As measured, NiWO4 (P2/c) has a smallest direct gap of 3.0 eV (nanostructure, UV-Vis-NIR absorbance). When wolframite nickel tungsten oxide is calculated with HSE06, the theoretical smallest direct band-gap energy E_g,dir is 4.20 eV, the volumetric mass density is 7.94 g/cc and the E_compound − E_competing phases is -46 meV per atom.